{"formula": "Al", "observed": "electron–phonon coupling constant 0.38 (by McMillan's formula, inverted McMillan formula from Tc and the Debye temperature)", "xc": "DFT-PBEsol", "remark": "doubtful", "electron-phonon coupling parameter": 0.406}
{"formula": "Li3Ga2", "sg": "R-3m", "case": "under +3.6% shear between [0001] and [11-20]", "xc": "DFT-PBEsol", "electron-phonon coupling parameter": 0.346, "mean free path of electrons at 300 K [nm]": 13.29}
{"formula": "Zr2Ni", "sg": "I4/mcm", "case": "pressurized to 3 GPa", "xc": "DFT-PBEsol", "remark": "doubtful: the k-mesh, or the interpolation on it, may be too coarse", "electron-phonon coupling parameter": 0.749}
{"formula": "CrB-type NiB", "case": "under biaxial strain of -2.4% in the (100) plane", "xc": "DFT-PBEsol", "electron-phonon coupling parameter": 0.191, "mean free path of electrons at 300 K [nm]": 13.55}